With HSE06, we obtain for AsLiSr (Pnma) a calculated bandgap energy of 1.71 eV. Calculations on AsLaRh (P6₃/mmc) with PBE yield a calculated bandgap energy of 0.00 eV. With r2SCAN+rVV10, we obtain for AlBa₂ScSe₃Te₂ (Cmc2₁) a calculated bandgap energy of 1.10 eV. With r2SCAN+rVV10, we obtain for B₂F₂O₃Pb (Pc) a mean atomic volume of 10.1 A^3/atom. With r2SCAN+rVV10, we obtain for FeNi2Pt (I4/mmm) a maximum atomic magnetic moment μ_max of 3.25 μB, a saturation magnetization of 1.22 T, a modulus of the electron spin polarization P(EF) of 66 % and a lowest energy among non-FM spin configurations, referenced to FM of 103 meV per magnetic atom. Calculations on N₅Ta₄Ti (P6₃/mmc) with r2SCAN yield a mean atomic volume of 10.5 A^3/atom. With PBE, we obtain for MgCl2 (P-3m1) a ΔHf of -1.91 eV per atom. When MgCl2 (R-3m) is measured, the formation enthalpy is -641.7 kJ/mol (298 K, reviewed thermochemical data). Calculations on KTcF6 (R-3) with r2SCAN yield a calculated Eg (direct) of 0.41 eV. With r2SCANh, we obtain for CN₄Th₂ (P3̄m1) a calculated bandgap energy of 3.08 eV. With r2SCAN+U, we obtain for Ba2MnTcO6 (Pmn21) a mean atomic volume of 14.5 A^3/atom. Calculations on Mg2NiSn (F-43m) with PBE yield a ΔHf of -0.05 eV per atom. With r2SCAN+U, we obtain for Co₂F₁₅Sc₃ (P2/m) a maximum atomic magnetic moment μ_max of 3.15 μB, a saturation magnetization of 0.00 T and a lowest energy among non-FM spin configurations, referenced to FM of -68 meV per magnetic atom. With PBEsol, Reuss's bound at 300 K, we obtain for CsPaSe₃ (Pm3̄m) a bulk modulus in the Reuss approximation at 300 K calculated with the PBEsol functional of 56 GPa. Calculations on chalcopyrite magnesium silicon arsenide with r2SCAN yield a total magnetic moment per atom of 0.00 μB/atom. Calculations on CoF₆Os (P1̄) with r2SCAN+U yield a maximum atomic magnetic moment μ_max of 2.63 μB, a saturation magnetization of 0.00 T and a lowest energy among non-FM spin configurations, referenced to FM of -9 meV per magnetic atom. Calculations on Cs₂F₄Hg (I4/mmm) with HSE06 yield a calculated Eg (direct) of 5.27 eV.